Crystal	Symmetry	Functional	Remark	Polycrystalline P-wave velocity [km s⁻¹]	S-wave velocity of the polycrystalline material [km s⁻¹]	Debye characteristic temperature from elastic data [K]	experimental value
monoclinic Sc$_4$AlInN$_6$	C2/m	GGA-PBEsol	-	8.835	5.269	782.2	-
trigonal IrCo$_2$	P$\bar{3}$m1	GGA-PBE	-	5.443	3.056	437.0	-
cubic Fe$_3$Ru	Pm$\bar{3}$m	GGA-PBEsol	doubtful	7.372	4.167	624.2	-
zinc-blende cadmium selenide	-	bond-order (force field)	-	3.662	1.793	198.4	CdSe (P63mc): longitudinal speed of sound = 3.86 km/s (single crystal, 300 K, piezoelectrically active mode), transverse speed of sound = 1.54 km/s (300 K), Debye temperature = 181 K
Al2AsP	Cm	GFN1-xTB (tight binding)	-	6.033	3.273	391.3	-
zinc-blende gallium antimonide	F$\bar{4}$3m	GGA-PBEsol	doubtful: the k-mesh, or the interpolation on it, may be too coarse	3.599	1.939	210.8	longitudinal speed of sound = 4.3 km/s, transverse speed of sound = 2.52 km/s, Debye temperature = 270 K (ZnS type)
monoclinic Al$_6$PSb$_2$As$_3$	Pm	PET-OMat-S (machine-learned potential)	-	5.445	3.090	349.0	-
cubic La$_4$MgZn$_3$	Im$\bar{3}$m	r²SCAN	-	3.629	2.057	225.6	-
zinc-blende gallium phosphide	F$\bar{4}$3m	GGA-PBE	-	6.053	3.599	431.1	longitudinal speed of sound = 6.33 km/s, transverse speed of sound = 3.75 km/s, Debye temperature = 446 K (sphalerite)
monoclinic In$_2$Ga$_3$AlP$_6$	Pm	PET-OMat-S (machine-learned potential)	-	5.564	3.177	371.7	-
monoclinic SnSi$_2$N$_4$	P2$_1$/m	GGA-PBEsol	-	7.976	3.865	559.8	-
α-Sn	Fd-3m	PET-MAD-S 1.6 (machine-learned potential)	-	3.388	1.858	187.4	Debye temperature = 210 K (gray, calorimetric, low-temperature limit); Sn (I41/amd): longitudinal speed of sound = 3300 m/s, or 3.3 km/s (293 K), transverse speed of sound = 1.67 km/s (298 K)
zinc-blende aluminum arsenide	-	PW91	-	5.814	3.341	385.7	longitudinal speed of sound = 5.7 km/s (approximate, derived from GaAs/AlAs superlattice line frequencies with elastic model, along growth axis, Raman folded acoustic phonons), Debye temperature = 417 K (cubic, 300 K)
monoclinic Al$_2$Ga$_2$PAs$_2$Sb	P2	PET-OMat-S (machine-learned potential)	-	5.125	2.972	338.3	-
rhombohedral Li$_2$Sr$_6$SbAsO$_{12}$	R$\bar{3}$	GGA-PBEsol	-	5.783	3.224	449.3	-
rock-salt indium nitride	Fm$\bar{3}$m	GGA-PBE	doubtful	5.799	3.287	463.0	InN (wurtzite, P63mc): Debye temperature = 660 K (calorimetric, calorimetry)
GaAl5Sb3As3	Pm	SevenNet-l3i5 (machine-learned potential)	-	4.660	2.387	264.9	-
cubic LaFeO$_3$ (lanthanum ferrite)	Pm$\bar{3}$m	MACE-MPA-0 (machine-learned potential)	-	6.723	3.756	538.7	-
Si5Ge2C	P-42m	r²SCAN+rVV10	-	7.794	4.698	593.2	-
cubic perovskite KBiO3	Pm-3m	MACE-MPA-0 (machine-learned potential)	-	4.862	2.879	376.9	-
cubic barium stannate	-	GGA-PBEsol	-	6.240	3.661	501.0	longitudinal speed of sound = 6150 m/s, or 6.15 km/s (cubic perovskite), transverse speed of sound = 3.81 km/s (at 95% of the theoretical density, at room temperature, by ultrasonic pulse-echo, on a sintered polycrystal), Debye temperature = 522 K (cubic, ceramic, from elastic constants, about 95% dense, ultrasonic pulse-echo)
cubic silver oxide	Pn$\bar{3}$m	MACE-MPA-0 (machine-learned potential)	-	3.098	0.718	91.74	Debye temperature = 90 K
monoclinic In$_3$Ga$_2$AlP$_6$	Pm	PET-OMat-S (machine-learned potential)	-	5.366	3.010	348.1	-
monoclinic In$_8$Al$_2$P$_6$SbAs$_3$	Pm	PET-MAD-S 1.6 (machine-learned potential)	-	4.590	2.468	276.1	-